Measurements on Be2C (Fm-3m) find a volume of 6.77 Å³/atom (diffraction). We ran AFQMC on antifluorite Be$_{2}$C and found that its V/N is 6.8 Å^3/atom.